Q: What does r²SCAN give for Ag2HgSnTe3S (Cm)?
A: The high-frequency dielectric constant ε$_{∞}$ (r2SCAN) is 12.56.

Q: What does RPBE give for the hcp Ag(0001) surface?
A: The RPBE adsorption energy of S is -0.161 eV.

Task: estimate the r²SCAN result for Ba2SiSe2S2 (P21/m).
Answer: mass per unit volume 4.28 g/cm^3, E$_{compound}$ − E$_{competing}$ phases -16 meV per atom and atomisation energy per atom 4.63 eV/atom

Task: estimate the r²SCAN result for spinel CdAl$_{2}$Se$_{4}$.
Answer: G 29 GPa and Young's modulus 76 GPa

Q: What does r²SCAN give for Sc$_{24}$Ge$_{8}$N$_{16}$F (P$\bar{6}$m2) (no spin)?
A: The volume is 13.9 A^3/atom.

Q: What does r2SCAN+U give for GdVO4 (I41/a)?
A: The bulk modulus is 151 GPa.
Experimentally, GdVO4 (I41/amd) has a bulk modulus of 114.6 GPa (powder, ultrasonic measurements).

Q: What does r²SCAN give for a fluorine interstitial in NiIr$_{2}$ (Immm)?
A: The E$_{b}$ of one added F atom is -1.97 eV, the effective volume of one added fluorine atom is 13.4 Å3 and the change in total cell magnetisation on addition of one fluorine atom is 2.67 Bohr magnetons.

Q: What does r²SCAN give for CuCdAlTe$_{3}$ (Cm)?
A: The calculated minimum direct band gap is 0.95 eV and the calculated band gap with SOC is 0.86 eV.

Task: estimate the r²SCAN result for the (201) surface of CaNi2SiP (P4/nmm) (no spin).
Answer: specific surface energy 1.43 J m-2

Q: What does r²SCAN give for an isolated Mn solute atom in Ti$_{5}$N$_{2}$ (C2/c)?
A: The dilute heat of solution of Mn is 0.93 eV, the dissolution energy of manganese at saturation is 1.17 eV and the relaxation volume of the Mn solute is -3.2 Å3.

Task: estimate the r²SCAN result for Li2NiSn3O8 (P4332).
Answer: volume 11.8 A^3/atom

Task: estimate the the study of a defect (r2SCAN, along one configuration coordinate) result for a chromium substitutional on tin in ZnIn$_{2}$SnP$_{4}$ (I$\bar{4}$2m).
Answer: FWHM of the defect emission band at 300 K 0.24 eV and defect Huang-Rhys factor S 6.6

Task: estimate the r²SCAN result for VNi$_{47}$Ge$_{16}$ (I4/mmm).
Answer: G 96 GPa and Young's modulus 250 GPa

Task: estimate the r2SCAN+rVV10 result for BaS$_{2}$ (C2/c).
Answer: G 14 GPa and Young's modulus 38 GPa

Task: estimate the HSE06 result for TeSe5 (C2).
Answer: calculated minimum direct band gap 1.49 eV

Task: estimate the GGA-PBEsol result for the La$_{3}$CuSn$_{2}$(013) surface (Pnma).
Answer: specific surface energy 0.87 J m-2

Q: What does r²SCAN give for the β-LiAl(110) surface?
A: The specific surface energy is 0.81 J m-2.

Q: What does r²SCAN give for the (115) surface of Ni15PdAl4 (P4/mmm)?
A: The r²SCAN ΔE$_{ads}$(H) is -0.84 eV, the r2SCAN-calculated adsorption energy E$_{ads}$ for OH is -0.79 eV and the r²SCAN adsorption energy difference ΔE_H − ΔE_OH is -0.06 eV.

Task: estimate the r²SCAN result for Sc5Ni2Bi (I4/mcm) (remark: the magnetic order is undecided).
Answer: max. atomic moment 0.18 Bohr magnetons, spontaneous magnetization 0.08 T, magnitude of the spin polarization at the Fermi level 27 % and ferromagnetic stabilization energy relative to the lowest competing magnetic order 0.0 meV per magnetic atom

Q: What does r²SCAN give for Bi$_{3}$In$_{5}$O$_{12}$ (Ia$\bar{3}$d)?
A: The mass per unit volume is 7.97 g/cm^3, the E$_{compound}$ − E$_{competing}$ phases is 118 meV per atom and the atomisation energy per atom is 4.17 eV/atom.

Q: What does r²SCAN give for the Zr$_{4}$N$_{5}$(31$\bar{2}$) surface (C2/m)?
A: The non-dissociative H$_{2}$ adsorption energy with the r2SCAN functional is -0.14 eV.

Q: What does r²SCAN give for Fe$_{3}$Pd$_{4}$ (I4/mmm)?
A: The magnetization M is 1.55 Bohr magnetons per atom.

Q: What does r²SCAN give for LiMnZn$_{6}$ (P4/mmm)?
A: The G is 38 GPa and the Young's modulus is 97 GPa.

Task: estimate the r²SCAN result for Pb$_{2}$Pa$_{2}$O$_{7}$ (Fd$\bar{3}$m).
Answer: E$_{f}$ -2.87 eV/atom